DFT results

As measured, CaMg2Bi2 (P-3m1) has a = 4.73, c = 7.68 Å (diffraction). With GGA-PBEsol, we obtain for CaMg2Bi2 [P-3m1] a lattice constant a of 4.736 Å and a lattice constant c of 7.590 Å. In the lab, In3La (Pm-3m) shows a = 4.732 Å. With rev-vdW-DF2, we obtain for In3La [Pm-3m] a lattice constant a of 4.756 Å.